First-principles data

With PET-OMat-S (machine-learned potential), we obtain for B2 W1 in R-3m a shear modulus (Hill average) of 223.0 GPa, a Young's modulus (Hill average) of 539.9 GPa, an elastic constant C11 of 529.5 GPa, an elastic constant C12 of 182.3 GPa, an elastic constant C13 of 126.7 GPa and an elastic constant C33 of 920.6 GPa.
Calculations on Mo2 O8 Pb1 Sr1 in I-4 (-1.6% uniaxial deformation along [001]) with r2SCAN yield a theoretical band gap of 3.3 eV.
Calculations on Cd2 Pb2 Se5 Sn1 in P-1 (under 3 GPa pressure) with r2SCAN yield a mean electron effective mass of 0.32 electron masses.
Calculations on Nb1 Ni2 Ti1 Zn2 in P-3m1 with r2SCAN yield a formation energy of -0.3 eV per atom.
Calculations on O2 Te1 Y2 in I4/mmm ((110) biaxial strain, ε = +2%) with r2SCAN yield a strain normal to the (110) plane of -0.992 %.
With EAM (force field), we obtain for Ni1 Pd3 in P4/nmm an elastic constant C44 of 74.05 GPa, a Poisson's ratio (Hill average) of 0.371, a longitudinal speed of sound in a polycrystal of 4.599 km/s, a transverse speed of sound in a polycrystal of 2.081 km/s and an elastic Debye temperature of 290.6 K.
Calculations on Pd1 Si1 Te1 in Pca21 with PBEsol yield a volume of 20 Å³ per atom.
With PET-OMat-S (machine-learned potential), we obtain for Ni2 Si3 Ti1 in I4/mmm a bulk modulus of 152 GPa.
Calculations on Co1 Cu1 Nb2 in I4/mmm with r2SCAN+rVV10 yield a theoretical band gap of 0.0 eV.
With optB88-vdW, we obtain for Au2 Ba3 O1 Sr1 in P1 a theoretical band gap of 0.0 eV.
With PBEsol, we obtain for KAlSiO4 in I-4 (-1.5% biaxial strain in the (001) plane) a volume of 15 Å³ per atom. In experiments on unstrained KAlSiO4 (P63), the volume is 14.32 Å³/atom (diffraction).
With PBEsol, we obtain for Mg3 Se2 Sn2 Te3 in C2/m a mean distance from the Mg site to its 6 nearest neighbours of 2.901 Å.
Calculations on Ru1 Ta2 in C2/m (+2.4% uniaxial deformation along [100]) with HSE06 yield a density of states within about 0.2 eV of the Fermi level of 0.468 states/eV per atom, an energy relative to the unstrained cell of 6.631 meV/atom and a uniaxial stress, positive in tension of 5.089 GPa.
Calculations on B3 In1 N2 P2 in Pmm2 ((010) biaxial strain, ε = -3%) with AK13 yield a reflectance at 589 nm of 28.52 %, a refractive index at 589 nm of 2.858, an extinction coefficient at 589 nm of 1.052, a refractive index at 193 nm of 2.235 and an extinction coefficient at 193 nm of 0.787.
With r2SCAN+rVV10, we obtain for Al1 Cu1 W1 in I4mm a density of states within about 0.2 eV of the Fermi level of 0.368 states/eV per atom and a mean Fermi velocity of 5.456 10⁵ m/s.
With revTPSS, we obtain for Hf4 S1 Se3 in C2 (remark: doubtful: it includes the strain energy of another functional's geometry) a formation energy of -1.3 eV per atom.
Calculations on CmCl3 in P63/m (+2.4% shear strain between [11-20] and [1-100]) with HSE06 yield a theoretical band gap of 5.4 eV.
Calculations on Hf1 N2 O1 Zr1 in I4mm with HSE06 yield a bulk modulus of 168 GPa.
With PBEsol, we obtain for Ba2 Hf1 Nb1 O6 in Fm-3m ((111) biaxial strain, ε = +2%) a density of states within about 0.2 eV of the Fermi level of 0.227 states/eV per atom, an energy relative to the unstrained cell of 10.03 meV/atom and a mean in-plane stress, positive in tension of 5.888 GPa.
With LDA, we obtain for In2 S4 Sr1 in I422 a theoretical band gap of 2.0 eV.
Calculations on Be3 Se1 Te5 Zn3 in P3m1 with HSE06 yield a volume of 25 Å³ per atom.
Calculations on Fe1 Ni3 Pt4 in I4/mmm with SevenNet-l3i5 (machine-learned potential) yield a bulk modulus of 248 GPa.
Calculations on Ca3 Co1 O6 in Fm-3m with MACE-MPA-0 (machine-learned potential) yield a volume of 13 Å³ per atom.
With TPSS, we obtain for ScVNO in P4/mmm (on the lattice of LuVNO) a largest spin moment on one atom of 2.256 μB.
With r2SCAN, we obtain for Ga1 Hf2 Mn3 in R-3m (under 10 GPa pressure) a change in volume of -4.524 %.
Calculations on Lu2 O1 S2 in P21/c (under 10 GPa pressure) with PBEsol yield a hole mass (harmonic mean over directions) of 0.631 m_e.
Calculations on Cu6 Ge1 Rb2 Sn1 in R3m with revTPSS (remark: doubtful: it includes the strain energy of another functional's geometry) yield a formation energy of 0.3 eV per atom.
Calculations on pseudowollastonite-type SrSiO3 ((010) biaxial strain, ε = -0.5%) with PBE0 yield a theoretical smallest direct gap of 7.225 eV.
Calculations on C1 O1 S1 in R3m (+2% (10-10) biaxial strain, out-of-plane dimension fixed) with rVV10 yield an energy relative to the unstrained cell of 1.175 meV/atom and a mean in-plane stress, positive in tension of 0.424 GPa.
With r2SCAN+D3(BJ), we obtain for Ti2HfS4Se2 in Cm (at 4 GPa) a volume of 19 Å³ per atom.
Calculations on Pd2 Pt7 in P-31m with r2SCAN yield a formation energy of 0.0 eV per atom.
With MACE-MPA-0 (machine-learned potential), we obtain for Al2 O5 Sr2 in Immm (remark: without LO-TO splitting) a highest zone-center phonon frequency of 1012 cm⁻¹.